1. Zn4SSeTe2 [P-42m]: PBEsol+D3 volume 23.4 Å³ per atom
2. TaN (tantalum mononitride) [P6₃/mmc, hexagonal]: DFT-r2SCAN volume 10.6 Å³ per atom; vs experimental value: volume = 9.89 Å³/atom (diffraction)